Computed values

When Mg3ZnI8 (P-3m1) is calculated with rev-vdW-DF2, the hole eff. mass (directional harmonic avg.) is 0.614 m₀, the modulus of rigidity (Hill average) is 10.16 GPa, the Hill Young's modulus EH is 25.71 GPa, the elastic tensor component C11 is 48.23 GPa, the elastic tensor component C12 is 15.76 GPa and the elastic tensor component C13 is 6.93 GPa.

We ran r2SCAN+D3(BJ) on monoclinic ZrBr4 (P2/c, no. 13) (remark: doubtful) and found that its hole eff. mass (directional harmonic avg.) is 1.265 m₀.

When rhombohedral Nb4Li3NaO12 (R3, no. 146) is calculated with PBE (remark: doubtful), the hole eff. mass (directional harmonic avg.) is 2.657 m₀.

We ran PBE+D3(BJ) on trigonal GaInSe2 (P-3m1, no. 164) and found that its hole eff. mass (directional harmonic avg.) is 0.138 m₀, its modulus of rigidity (Hill average) is 16.03 GPa, its Hill Young's modulus EH is 40.42 GPa, its elastic tensor component C11 is 73.96 GPa and its elastic tensor component C12 is 22.40 GPa.

We ran PBE on rhombohedral NbAg3TeS3 (R3m, no. 160) and found that its hole eff. mass (directional harmonic avg.) is 0.712 m₀.

When monoclinic In3AlSc2N6 (P2/m, no. 10) is calculated with PBEsol (remark: doubtful), the hole eff. mass (directional harmonic avg.) is 0.654 m₀.

When CuAu-ordered InGaP2 (P-4m2) is calculated with PBEsol, the hole eff. mass (directional harmonic avg.) is 0.161 m₀, the maximum zone-centre phonon frequency ω_max of the modelled cell is 340.3 cm^-1 and the mixing energy relative to GaP and InP in the F-43m structure is 24.39 meV/atom.

When tetragonal GaAlAg2Te4 (I-4, no. 82) is calculated with PBEsol, the hole eff. mass (directional harmonic avg.) is 0.158 m₀ and the mixing energy relative to AgAlTe2 and AgGaTe2 in the I-42d structure is 0.935 meV/atom.

When MoS2 (2H, P63/mmc) is measured, the hole mass is 0.8 m_e (in the basal plane, 20 K, ARPES). When 3R-MoS2 (R3m) is calculated with PBE+D3(BJ), the hole eff. mass (directional harmonic avg.) is 0.682 m₀.

When monoclinic Ca4SeS3O12 (Pm, no. 6) is calculated with PBE (remark: doubtful), the hole eff. mass (directional harmonic avg.) is 2.829 m₀.

When orthorhombic Ge3Si3N8 (Imm2, no. 44) is calculated with LDA, the hole eff. mass (directional harmonic avg.) is 0.739 m₀.

We ran rev-vdW-DF2 on a freestanding sheet of brucite-type CdH2O2 (1L) (remark: doubtful) and found that its hole eff. mass (directional harmonic avg.) is 1.304 m₀.

When orthorhombic Ga2Al2ZnCdO8 (Imm2, no. 44) is calculated with LDA, the hole eff. mass (directional harmonic avg.) is 1.011 m₀.

When a freestanding sheet of rhombohedral MoSnPtSe6 (R3, no. 146) (1L) is calculated with rev-vdW-DF2, the hole eff. mass (directional harmonic avg.) is 0.511 m₀.

We ran PBE on monoclinic BiSb3Se2Te4 (Cm, no. 8) (remark: doubtful) and found that its hole eff. mass (directional harmonic avg.) is 0.348 m₀.

When rhombohedral TiSiC2 (R3m, no. 160) is calculated with PBE, the hole eff. mass (directional harmonic avg.) is 1.422 m₀, the modulus of rigidity (Hill average) is 68.45 GPa, the Hill Young's modulus EH is 182.3 GPa, the elastic tensor component C11 is 337.0 GPa and the elastic tensor component C12 is 104.7 GPa.

We ran revPBE+D3(BJ) on a freestanding sheet of 6R-PbI2 (R-3m, no. 166) (2 ML) and found that its hole eff. mass (directional harmonic avg.) is 1.585 m₀.

We ran LDA on monoclinic ZrHfCl8 (P2, no. 3) (remark: doubtful) and found that its hole eff. mass (directional harmonic avg.) is 1.845 m₀.

We ran PBEsol on Li2CaNb2O7 (Cmcm) (remark: doubtful) and found that its hole eff. mass (directional harmonic avg.) is 2.217 m₀.

We ran LDA on tetragonal GaAlLi2Te4 (I-4, no. 82) and found that its hole eff. mass (directional harmonic avg.) is 0.371 m₀.

When GaTe (C2/m) is measured, the hole mass is 1.34 m_e (monoclinic). When monoclinic GaTe (C2/m, no. 12) is calculated with LDA, the hole eff. mass (directional harmonic avg.) is 0.296 m₀.

When monoclinic W4Te3SSe4 (Pm, no. 6) is calculated with r²SCAN, the hole eff. mass (directional harmonic avg.) is 1.028 m₀.

When tetragonal TaRhO4 (I4_1md, no. 109) is calculated with PBE, the hole eff. mass (directional harmonic avg.) is 1.407 m₀.

When rhombohedral TaKO3 (R-3, no. 148) is calculated with r²SCAN (remark: doubtful), the hole eff. mass (directional harmonic avg.) is 2.175 m₀.

When a freestanding sheet of 3R-WS2 (R3m, no. 160) (1L) is calculated with r2SCAN+D3(BJ) (remark: doubtful), the hole eff. mass (directional harmonic avg.) is 0.395 m₀.

We ran mBJ on tetragonal Zr2SrBaO6 (I-42m, no. 121) (remark: doubtful) and found that its hole eff. mass (directional harmonic avg.) is 2.721 m₀.

When ZrTi3O8 (C222) is calculated with PBE (remark: doubtful), the hole eff. mass (directional harmonic avg.) is 2.585 m₀.

When a freestanding sheet of trigonal GaTlSeTe (P3m1, no. 156) (2 ML) is calculated with LDA, the hole eff. mass (directional harmonic avg.) is 1.322 m₀.

We ran PBEsol on orthorhombic Sn2ZrPbO8 (Cmm2, no. 35) and found that its hole eff. mass (directional harmonic avg.) is 1.651 m₀ and its mixing energy relative to PbSn3O8 and PbZr3O8 in the Cmmm structure is 10.59 meV/atom.

When tetragonal SrBa3F4Cl4 (I4mm, no. 107) is calculated with PBE+D3(BJ), the hole eff. mass (directional harmonic avg.) is 1.833 m₀.

When monoclinic Ag2As2S3Se3 (Cm, no. 8) is calculated with PBE (remark: doubtful: the gap is so narrow that the bands may be inverted), the hole eff. mass (directional harmonic avg.) is 0.371 m₀.

When Y2GaSc9N12 (C2/m) is calculated with PBE (remark: doubtful: the gap is so narrow that the bands may be inverted), the hole eff. mass (directional harmonic avg.) is 0.352 m₀.